DFT results

Formula; Space group; Case; Theory; Remark; Result; observed
trigonal ordered Hg0.5Zn0.5S; No. 156; under 1 GPa; Stillinger-Weber (force field); -; volume 22.1 Å³ per atom; -
orthorhombic ordered CaZr0.5Ti0.5O3; No. 38; -; GW (G₀W₀@PBE); -; calculated energy band gap 4.71 eV; -
tr3-CaSi2; -; (0001) biaxial strain, ε = -2.4%; DFT (PBE); without LO-TO splitting; highest optical phonon frequency at Γ 438 1/cm; unstrained CaSi2 (layered Zintl phase, R-3m): highest zone-centre phonon 415 cm⁻¹ (powder, Raman spectroscopy)
rhombohedral C2GaV; No. 160; -; MACE-MPA-0 (machine-learned potential); -; lowest q = 0 optical phonon frequency ν_opt (minus sign if imaginary) 127.6 1/cm; -
orthorhombic MnO4Se; No. 63; ferromagnetic; MS2; -; magnetization M 0.83 μ_B/atom; -
orthorhombic ordered Mg0.75Zn0.25O; No. 74; -; DFT (PBE); -; "density 4.310 g/cc; average nearest-neighbor distance 2.121 Å; a-axis length 4.269 Å; lattice parameter b 4.270 Å; c 17.10 Å"; -
monoclinic Cd2Mg3S3Se3Zn; No. 8; under uniaxial strain of -1.5% in the [010] direction; PET-MAD-S 1.6 (machine-learned potential); -; "energy difference ΔE with respect to the unstrained lattice 1.018 meV per atom; uniaxial stress (tension positive) -0.876 GPa"; -
wurtzite GaSb; P63mc; started as Cmc21; DFT (PBEsol); -; volume 28.5 Å³ per atom; -